Compound	Space group	System	Method	Calculated smallest direct gap [eV]	expt.
Ga2PAs	P3m1	-	r²SCAN+D4	1.300	GaP0.5As0.5 (alloy, F-43m): smallest direct gap = 2.04 eV (polycrystal, 1e+17 carriers per cm³, 300 K, electroreflectance)
wurtzite BP	P6_3mc	(11-20)-plane biaxial strain: +2.4%, cell clamped out of plane	GW (G₀W₀@PBE)	3.344	BP (F-43m): smallest direct gap = 4.25 eV (film, photo- and electroreflectance)
hexagonal diamond Si	P63/mmc	-	GW (G₀W₀@PBE)	1.645	Si (Fd-3m): smallest direct gap = 3.48 eV
tetragonal PbTiO3	P4mm	-1.6% biaxial strain in the (001) plane	HSE06	3.913	-
Na3As-type Li3P	-	-	r²SCAN	2.563	-
trigonal AlB2N2P	P3m1	(0001) in-plane biaxial strain of +0.75%	PBE0	3.109	-
cubic InP	F-43m	(001) in-plane biaxial strain of -0.5%	GW (G₀W₀@PBE)	1.181	unstrained InP (sphalerite, F-43m): band gap = 1.35 eV (at Γ)
cubic CuLi2Sb	F-43m	+2% [111] uniaxial strain	PBE0	2.074	-
zinc-blende GaP	F-43m	+2.4% biaxial strain in the (001) plane	SCAN	1.772	unstrained GaP (zincblende, F-43m): smallest direct gap = 2.78 eV (300 K)
orthorhombic Al3PAsSb	Imm2	-	PBEsol+D3	1.138	-
trigonal ordered Ga0.5Al0.5As	P3m1	at a pressure of 2 GPa	GW (G₀W₀@PBE)	1.648	-
cubic KF	Fm-3m	-	GW (G₀W₀@PBEsol)	9.871	band gap = 10.9 eV (rocksalt, 80 K, direct, Γ15(3/2)-Γ1 interband threshold, optical absorption)
B3 BeTe	-	(001) in-plane biaxial strain of -0.8%	HSEsol	4.426	unstrained BeTe (zinc blende, F-43m): smallest direct gap = 4.1 eV (300 K, optical reflection)
tetragonal PtS	-	-	GW (G₀W₀@PBEsol)	1.327	band gap = 0.64 eV (thermal gap)
rutile GeO2	P42/mnm	+1% biaxial strain in the (001) plane	HSE06@PBE	3.306	unstrained GeO2 (rutile, P42/mnm): band gap = 4.68 eV (10 K, optical absorption)
tetragonal ordered Ga0.25Al0.75N	P-4m2	-	HSE06@PBE	4.626	Ga0.25Al0.75N (alloy, wurtzite, P63mc): band gap = 5.25 eV (film, 300 K, deep-UV photoluminescence)
zincblende ZnS	F-43m	(001) in-plane biaxial strain of +2%	HSE06@PBE	3.211	unstrained ZnS (zincblende, F-43m): band gap = 3.68 eV (300 K)
trigonal ScBaGeH	P3m1	lattice parameters set to BaAlGeH values	r²SCAN0	2.755	-
tetragonal ordered Cd0.5Zn0.5S	P-4m2	at a pressure of 0.5 GPa	LDA	1.262	-
rhombohedral ordered Mg0.5Zn0.5Se	R-3m	[11-20]–[0001] shear strain: +1.12%	r²SCAN	1.129	-
InGaN2	R3m	+1.5% uniaxial strain along [0001]	HSE06@PBE	1.118	In0.5Ga0.5N (alloy, wurtzite, P63mc): band gap = 1.75 eV (film, 295 K, optical absorption)
delafossite AlCuO2	R-3m	uniaxial [11-20] strain of +1.5%, laterally clamped	PBEsol	2.575	-
trigonal ordered Mg0.5Zn0.5O	P3m1	-	GW (G₀W₀@PBE)	3.515	Mg0.5Zn0.5O (alloy, P63mc): band gap = 4.5 eV (film)
cubic PtZrGe	F-43m	uniaxial [110] strain of -3%, laterally clamped	HSE06@PBE	2.197	-